Within DFT (PBE), indium phosphide (InP) is found to have a Voigt–Reuss–Hill shear modulus of 31.32 GPa, an E$_{Hill}$ of 80.01 GPa, a C11 of 87.19 GPa, a C12 of 46.14 GPa and a C44 of 41.59 GPa. Experimentally, it has a shear modulus of 34 GPa, a Young's modulus of 86 GPa, a C11 of 101 GPa, a C12 of 57.6 GPa (single crystal, 298 K) and a C44 of 45.6 GPa.

rocksalt ScN was studied in DFT (PBEsol), where its Voigt–Reuss–Hill shear modulus equals 166.1 GPa, its E$_{Hill}$ equals 395.7 GPa, its C11 equals 427.7 GPa, its C12 equals 106.5 GPa, its C44 equals 169.9 GPa and its ν$_{VRH}$ equals 0.191.